Benchmark for TbPdTl (P-62m)

Volume
- measured: 21.80 Å³/atom (diffraction)
- calculated, DFT-PBE: 22.77 Å³/atom
- calculated, BEEF-vdW: 23.21 Å³/atom
- calculated, DFT (r2SCAN): 22.14 Å³/atom